{"formula": "Ag2ZnSn", "sg": "I-4m2", "xc": "SOGGA11", "density of states within about 0.2 eV of the Fermi level [states/eV per atom]": 0.359, "mean Fermi velocity [10⁵ m/s]": 9.998}
{"formula": "InCa2NaBr6", "sg": "R3, #146", "xc": "MACE-MPA-0 (machine-learned potential)", "bulk modulus [GPa]": 20}
{"formula": "HfO2", "sg": "P4_2/nmc, #137", "xc": "r2SCAN", "remark": "without LO-TO splitting", "highest zone-center phonon frequency [cm-1]": 676, "measured": "HfO2 (P21/c): highest zone-centre phonon 773 cm⁻¹ (Raman scattering)"}
{"formula": "AlB2-type MnB2", "case": "uniaxially strained by +0.75% along [1-100]", "xc": "HSE06", "net magnetic moment [μB/atom]": 0.0, "measured": "unstrained MnB2 (AlB2 type, P6/mmm): saturation moment per atom 0.0633 μB"}
{"formula": "PtNb2Zr", "sg": "P4_2/mmc, #131", "xc": "HSE06", "calculated band gap [eV]": 0.0}
{"formula": "ordered In0.6Al0.4As0.2Sb0.8", "sg": "R3m, #160", "case": "-1% isotropic strain within the (0001) plane", "xc": "PBEsol", "volume [Å³/atom]": 31}
{"formula": "Ti3NbC4", "sg": "Cmmm, #65", "xc": "SCAN+rVV10", "formation energy [eV/atom]": -1.0}
{"formula": "GaAl2N3", "sg": "P3m1", "case": "at 3 GPa", "xc": "r2SCAN", "change in volume [%]": -1.394}
{"formula": "ordered In0.25Ga0.75As0.25Sb0.75", "sg": "R3m, #160", "case": "-3% isotropic strain within the (0001) plane", "xc": "MVS", "remark": "doubtful: so small a gap may close between the k-points", "calculated band gap [eV]": 0.1}
{"formula": "LiAu3", "sg": "Fmmm, #69", "xc": "r2SCAN", "lattice constant a [Å]": 5.613, "lattice constant b [Å]": 5.610, "density [g/cm³]": 15.12, "mean distance to the nearest neighbour [Å]": 2.805, "mean distance from Li to its 12 nearest neighbours [Å]": 2.854}
{"formula": "SnAu2", "sg": "P4/nmm, #129", "xc": "r2SCAN", "formation energy [eV/atom]": -0.1}
{"formula": "AgLaMgSi2", "sg": "I-4m2, #119", "xc": "MACE-MPA-0 (machine-learned potential)", "formation energy [eV/atom]": -0.5}
{"formula": "SrAs2O6", "sg": "C2/m, #12", "xc": "r2SCAN", "formation energy [eV/atom]": -1.8}
{"formula": "Al2BaS2Se2", "sg": "Cccm, #66", "xc": "PBEsol", "remark": "doubtful", "mean electron effective mass [m_e]": 0.63}
{"formula": "Al3Pt", "sg": "Pm-3m, #221", "xc": "PBEsol", "volume [Å³/atom]": 15}
{"formula": "Zn3InMgCa", "sg": "I4/mmm, #139", "xc": "r2SCAN", "remark": "doubtful", "density of states within about 0.4 eV of the Fermi level [states/eV per atom]": 0.284}